Calculations on B11 TiAg (P4/nmm) with B3LYP yield a ΔHf of -0.06 eV atom⁻¹. Experimentally, it has a formation enthalpy of -3.199 kJ/mol (powder, direct synthesis calorimetry).
Calculations on a random alloy of Al0.867Co0.133P (F-43m) with r2SCAN meta-GGA yield a ΔHf of -0.59 eV atom⁻¹.
With r2SCAN meta-GGA, we obtain for monoclinic La4IrAg2 (No. 12) a ΔHf of -0.40 eV atom⁻¹.
Calculations on tetragonal Ca5Ge2P (No. 140) with r2SCAN meta-GGA yield a ΔHf of -0.87 eV atom⁻¹.